{"formula": "cubic AgNaCs2F6", "sg": "Fm-3m", "xc": "GGA-PBEsol", "mean atomic volume [A^3/atom]": 17}
{"formula": "B2PN", "case": "sheet", "xc": "MACE-MPA-0 (machine-learned potential)", "remark": "doubtful: it relaxed to a cell whose proportions differ from the given one's by over 8%; without LO-TO splitting", "highest optical phonon frequency at Γ [1/cm]": 952}
{"formula": "ScCu2GaO4", "sg": "P-3m1", "xc": "GGA-PBEsol", "cell parameter a [Å]": 3.092, "lattice parameter c [Å]": 11.39, "density [g/cm3]": 5.383, "⟨d_NN⟩ [Å]": 1.884, "min. Ga–1NN distance [Å]": 2.032, "longest Ga–neighbour distance in the first coordination sphere [Å]": 2.032}
{"formula": "orthorhombic B8N7As", "sg": "Fmm2", "xc": "HSE06@PBE", "calculated bandgap energy [eV]": 2.6}
{"formula": "GaTe", "case": "sheet", "xc": "r2SCAN+D3(BJ)", "average in-plane Young's modulus of the sheet [N/m]": 65.56}
{"formula": "Sn2GePb", "sg": "P3m1", "xc": "GGA-PBE", "remark": "without LO-TO splitting", "highest optical phonon frequency at Γ [1/cm]": 191}
{"formula": "orthorhombic NbTaAsP", "sg": "Imm2", "case": "uniaxial ε_[100] = +2%, ε_⊥ = 0", "xc": "GGA-PBE", "remark": "doubtful", "electronic DOS in a window of about ±0.2 eV centered on the Fermi energy [states/eV per atom]": 0.153}
{"formula": "tetragonal SnPbC2", "sg": "P-4m2", "xc": "GGA-PBEsol", "remark": "doubtful", "arithmetic mean of the Voigt and Reuss shear moduli [GPa]": 72.01, "Young's modulus E in the Hill approximation [GPa]": 179.2, "elastic stiffness coefficient c11 [GPa]": 228.8, "elastic stiffness coefficient c12 [GPa]": 38.28, "elastic stiffness coefficient c13 [GPa]": 84.84, "elastic stiffness coefficient c33 [GPa]": 179.3}
{"formula": "Zr2TiS4Se2", "case": "sheet", "xc": "r²SCAN", "remark": "doubtful: it includes the strain energy of another functional's geometry", "E_f [eV atom⁻¹]": -1.6}
{"formula": "orthorhombic Co5Fe5V2Dy", "sg": "Imm2", "xc": "GGA-PBE", "E_f [eV atom⁻¹]": -0.1}
{"formula": "monoclinic Ga3InSb4", "sg": "Pm", "xc": "PET-MAD-S 1.6 (machine-learned potential)", "mean atomic volume [A^3/atom]": 30}
{"formula": "trigonal Al3P2As", "sg": "P3m1", "xc": "GGA-PBE", "arithmetic mean of the Voigt and Reuss shear moduli [GPa]": 44.57, "Young's modulus E in the Hill approximation [GPa]": 112.1, "elastic stiffness coefficient c11 [GPa]": 144.9, "elastic stiffness coefficient c12 [GPa]": 47.87, "elastic stiffness coefficient c13 [GPa]": 38.88}
{"formula": "tetragonal MgWO4 (magnesium wolframate)", "sg": "I41/amd", "xc": "GGA-PBE", "remark": "doubtful: the cell is unstable against strain in DFT", "elastic stiffness coefficient c11 [GPa]": 68.19, "elastic stiffness coefficient c12 [GPa]": 187.4, "elastic stiffness coefficient c13 [GPa]": 73.16, "elastic stiffness coefficient c33 [GPa]": 73.29, "elastic stiffness coefficient c44 [GPa]": -8.62}
{"formula": "SnHfS2Se2", "case": "sheet, both in-plane lattice constants changed by -0.8%", "xc": "GGA-PBEsol", "electronic DOS in a window of about ±0.2 eV centered on the Fermi energy [states/eV per atom]": 0.151, "E_strained − E_unstrained [meV/atom]": 1.420, "mean normal membrane stress (tension positive) [N/m]": -0.663}
{"formula": "trigonal Hf3SiNb2N6", "sg": "P-3m1", "xc": "WC", "E_f [eV atom⁻¹]": -1.5}
{"formula": "Ru9Rh", "sg": "P-6m2", "case": "-3% biaxial strain in the (0001) plane, other dimensions held", "xc": "r²SCAN", "⟨d_NN⟩ [Å]": 2.609, "min. Ru–1NN distance [Å]": 2.594, "longest Ru–neighbour distance in the first coordination sphere [Å]": 2.653}
{"formula": "rhombohedral ZrTi2PbO6", "sg": "R32", "xc": "GGA-PBE", "E_f [eV atom⁻¹]": -2.5}
{"formula": "hexagonal Co2Pd2GeSi", "sg": "P-6m2", "xc": "r²SCAN", "remark": "not the ground state; doubtful", "E_f [eV atom⁻¹]": -0.2}
{"formula": "tetragonal Ga2Pd2Sm", "sg": "I4/mmm", "case": "-2.4% axial strain in the [100] direction", "xc": "GGA-PBE", "lattice parameter c [Å]": 10.98, "density [g/cm3]": 8.571, "⟨d_NN⟩ [Å]": 2.679, "min. Pd–1NN distance [Å]": 2.534, "longest Pd–neighbour distance in the first coordination sphere [Å]": 2.549, "mean transverse strain ε_trans [%]": 0.914, "lab value": "unstrained Ga2Pd2Sm (I4/mmm): a = 4.217, c = 10.414 Å (298 K, diffraction)"}
{"formula": "cubic CdIrEu4", "sg": "F-43m", "xc": "PBE+U", "highest spin magnetic moment among all atomic sites [μ_B]": 6.810}
{"formula": "Sc2AlN3", "sg": "I4/mmm", "xc": "GW (G0W0@PBE)", "calculated direct band gap [eV]": 1.481}
{"formula": "CoNi3GeSi3", "sg": "Pm", "case": "at 6 GPa", "xc": "GGA-PBEsol", "mean atomic volume [A^3/atom]": 12}
{"formula": "MnPS3", "sg": "C2/m", "case": "-0.8% biaxial strain in the (001) plane", "xc": "rev-vdW-DF2", "mean atomic volume [A^3/atom]": 20}
{"formula": "hexagonal boron nitride", "case": "shear strain of +3.38% between the [1-100] and [11-20] directions", "xc": "rev-vdW-DF2", "E_strained − E_unstrained [meV/atom]": 10.88, "stress in shear [GPa]": 11.56}
{"formula": "TaNbV2N4", "sg": "Pmm2", "case": "+1% biaxial strain in the (001) plane", "xc": "GGA-PBE", "mean atomic volume [A^3/atom]": 10}
{"formula": "orthorhombic In3Sb", "sg": "Pmm2", "xc": "LDA", "longest In–neighbour distance in the first coordination sphere [Å]": 3.475}
{"formula": "B3 silver monobromide", "xc": "GFN1-xTB (tight binding)", "calculated direct band gap [eV]": 2.607, "lab value": "AgBr (phase not stated): smallest direct gap 4.44 eV (4.2 K, exciton peak plus binding energy, optical absorption)"}
{"formula": "monoclinic NbInP2I2", "sg": "P2/m", "xc": "optB88-vdW", "calculated bandgap energy [eV]": 0.0}
{"formula": "cubic Pt (platinum)", "sg": "Fm-3m", "xc": "rSCAN", "remark": "doubtful", "electronic DOS in a window of about ±0.2 eV centered on the Fermi energy [states/eV per atom]": 1.760}
{"formula": "cubic Pd (palladium)", "sg": "Fm-3m", "xc": "optB88-vdW", "electronic DOS in a window of about ±0.2 eV centered on the Fermi energy [states/eV per atom]": 2.204, "avg. Fermi velocity v_F [10⁵ m/s]": 2.793, "arithmetic mean of the Voigt and Reuss shear moduli [GPa]": 42.21, "Young's modulus E in the Hill approximation [GPa]": 117.2, "elastic stiffness coefficient c11 [GPa]": 205.6, "elastic stiffness coefficient c12 [GPa]": 158.9, "lab value": "shear modulus 44.1 GPa (polycrystal, 293 K), Young's modulus 121 GPa, C11 227.1 GPa (fcc, 298 K), C12 176 GPa (cubic, single crystal, 298 K, adiabatic)"}
{"formula": "δ′-niobium(III) nitride", "sg": "P63/mmc", "case": "starting model isostructural with NiAs", "xc": "GGA-PBE", "electronic DOS in a window of about ±0.2 eV centered on the Fermi energy [states/eV per atom]": 0.317, "avg. Fermi velocity v_F [10⁵ m/s]": 4.012, "arithmetic mean of the Voigt and Reuss shear moduli [GPa]": 180.8, "Young's modulus E in the Hill approximation [GPa]": 453.1, "elastic stiffness coefficient c11 [GPa]": 462.6, "elastic stiffness coefficient c12 [GPa]": 248.5, "lab value": "NbN (hexagonal): Young's modulus 480 GPa; NbN (phase not stated): shear modulus 156 GPa (isotropic average)"}
{"formula": "LiInO2", "sg": "I41/amd", "case": "-1.2% biaxial strain in the (001) plane", "xc": "HSE06@PBE", "calculated bandgap energy [eV]": 3.0, "lab value": "LiInO2 (I41/amd): optical gap 4.0 eV (from a Tauc plot, at an unstated temperature, by diffuse reflectance, on a powder)"}